Calculated properties

optPBE-vdW gives BaZnBiH (P3m1) a V/N of 25.3 Å^3/atom.
When unstrained BaBiO3 (C2/m) is measured, the volume is 16.51 Å³/atom (diffraction). r2SCAN meta-GGA gives monoclinic barium bismuthate (C2/m) (ε_[001] = +1.5%, uniaxial) a V/N of 16.7 Å^3/atom.
PET-OMat-S (machine-learned potential) predicts that BaCa2Al2Ga2 (R-3m) has an elastic stiffness coefficient c44 of 25.18 GPa, a ν_VRH of 0.182, a polycrystalline longitudinal sound velocity of 4.370 km/s, a polycrystalline shear wave velocity of 2.725 km/s and a θ_D from the mean sound velocity of 295.2 K.
r2SCAN+D3(BJ) gives Ga8TeSe4S3 (P3m1) (at 4 GPa) a V/N of 21.9 Å^3/atom.